First-principles data

PBE predicts that rhombohedral BaHfH6 (barium hafnium hydride) (R-3m) has a volume of 9.2 Å^3/atom.
PBEsol gives cubic trilithium antimonide (Fm-3m) a volume of 17.1 Å^3/atom. Experimentally, Li3Sb (Fm-3m) has a volume of 17.75 Å³/atom (diffraction).
PBE gives cubic Sr2TiSnO6 (strontium titanium tin oxide) (Fm-3m) a volume of 13.0 Å^3/atom.
PET-MAD-S 1.6+D3(BJ) (machine-learned potential) gives Mo2S2SeTe (P3m1) (-2% uniaxial strain along [0001]) a volume of 19.8 Å^3/atom.
PBE+D3(BJ) gives tetragonal hafnium silicon telluride (P4/nmm) (under uniaxial strain of +3% in the [110] direction) a volume of 20.7 Å^3/atom. Experimentally, unstrained HfSiTe (P4/nmm) has a volume of 21.84 Å³/atom (diffraction).
PET-OMat-S (machine-learned potential) predicts that tetragonal Ca2TiVO6 (calcium titanium vanadium oxide) (P4/mmm) has a volume of 11.6 Å^3/atom.
PET-MAD-S 1.6 (machine-learned potential) predicts that C15 YPt2 has a volume of 18.6 Å^3/atom. When YPt2 (Fd-3m) is measured, the volume is 18.22 Å³/atom (diffraction).
CHGNet 0.3.0+D3(BJ) (machine-learned potential) gives α-quartz silicon dioxide (P3221) (under uniaxial strain of +3% in the [1-100] direction) a volume of 12.9 Å^3/atom. When unstrained SiO2 (P3221) is measured, the volume is 12.58 Å³/atom (298 K, diffraction).
MACE-MPA-0 (machine-learned potential) gives IrFe2Ni (P3m1) a volume of 12.8 Å^3/atom.
PBEsol predicts that rhombohedral Ga2TeS (R-3m) has a volume of 20.8 Å^3/atom.
r2SCAN+D3(BJ) predicts that LiAsO2 (P3m1) has a volume of 12.8 Å^3/atom.
PBE gives NaAgClI (R3m) (at 2 GPa) a volume of 25.7 Å^3/atom.
PET-OMAD-S (machine-learned potential) predicts that cubic intermetallic ScNi2 (Fd-3m) (biaxially strained by -1% in the (001) plane) has a volume of 13.0 Å^3/atom. Measurements on unstrained ScNi2 (Fd-3m) find a volume of 13.84 Å³/atom (diffraction).
PBE predicts that zinc-blende magnesium selenide (F-43m) has a volume of 27.6 Å^3/atom.
r²SCAN predicts that orthorhombic SrCaTi2O6 (strontium calcium titanium oxide) (Imm2) has a volume of 11.6 Å^3/atom.
PBEsol gives orthorhombic In2Ga2P3Sb (Cmm2) a volume of 24.7 Å^3/atom.
r²SCAN predicts that cubic copper thiochromite (Fd-3m) has a volume of 17.0 Å^3/atom. When it is measured, the volume is 16.91 Å³/atom (diffraction).
PBEsol gives AsTe (Fm-3m) (+1% biaxial strain in the (111) plane) a volume of 25.0 Å^3/atom.
LAK gives tetragonal Si2CGe (P-4m2) (under uniaxial strain of -1% in the [110] direction) a volume of 15.4 Å^3/atom.
PBE+D3(BJ) predicts that cubic elemental selenium (Pm-3m) has a volume of 21.8 Å^3/atom. In the lab, Se (P21/c) shows a volume of 30.13 Å³/atom (diffraction).
PET-OMAD-S (machine-learned potential) predicts that B27-titanium monoboride (biaxially strained by -1.6% in the (001) plane) has a volume of 10.1 Å^3/atom. Experimentally, unstrained TiB (Pnma) has a volume of 10.67 Å³/atom (diffraction).
PET-OMat-S (machine-learned potential) predicts that trigonal CuNiSb2 (copper nickel antimonide) (P-3m1) has a volume of 18.7 Å^3/atom. Measurements on it find a volume of 18.26 Å³/atom (diffraction).
PBE gives zinc-blende indium(III) arsenide (F-43m) (under uniaxial strain of -0.75% in the [111] direction) a volume of 29.7 Å^3/atom. When unstrained InAs (F-43m) is measured, the volume is 27.79 Å³/atom (diffraction).
MACE-MPA-0 (machine-learned potential) gives RhCuAl4 (P4/mmm) (at 12 GPa) a volume of 15.3 Å^3/atom.